Computed values

Q: What does r2SCAN+U give for CoVF8 (C2/c)?
A: The formation energy per atom is -2.5 eV/atom.

Task: estimate the HSE06 hybrid DFT result for As1 Ca4 Cd2 P3 (Cm).
Answer: calculated band-gap energy 1.9 eV

Task: estimate the r2SCANh result for Al1 Ga1 P2 (R3m).
Answer: formation energy per atom -0.7 eV/atom

Experimentally, Nb1 P1 Se1 (Immm) has a volume of 17.15 Å³/atom (diffraction).
Q: What does r2SCAN+rVV10 give for Nb1 P1 Se1 (Immm)?
A: The cell volume per atom is 17 Å3/atom.

Task: estimate the r2SCAN meta-GGA result for O3 Sc1 V1 (Cc) (remark: the magnetic order is undecided).
Answer: magnetic moment per atom 0.0 μ_B/atom

Task: estimate the r2SCAN+rVV10 result for Ba1 K1 Pb6 (Fm-3m).
Answer: formation energy per atom -0.3 eV/atom

Task: estimate the r2SCAN meta-GGA result for Fe2 Si1 Ta1 (Fm-3m).
Answer: ρ 10.73 g/cm^3, decomposition energy (negative if stable) 104 meV per atom, atomization energy per atom 5.78 eV/atom and Fermi-level density of states 0.26 per eV per atom

Q: What does r2SCAN meta-GGA give for Sr2Cu2O5 (Aem2)?
A: The formation energy per atom is -1.7 eV/atom.

Experimentally, Rh2S3 (Pbcn) has a density of 6.4 g/cm³ (298 K) and a cohesive energy of 4.61 eV per atom.
Q: What does DFT (PBE) give for bowieite (Rh2S3) (nonmagnetic calculation)?
A: The ρ is 6.30 g/cm^3 and the atomization energy per atom is 4.62 eV/atom.

Task: estimate the r2SCAN meta-GGA result for Bi1 Cs1 Pb1 (C2/c).
Answer: magnetic moment per atom 0.0 μ_B/atom

Q: What does r2SCAN+rVV10 give for As2 Sb2 Te3 (R-3m)?
A: The cell volume per atom is 28 Å3/atom.

Q: What does r2SCAN meta-GGA give for CeCoP (P63/mmc) (no spin)?
A: The formation energy per atom is -1.1 eV/atom.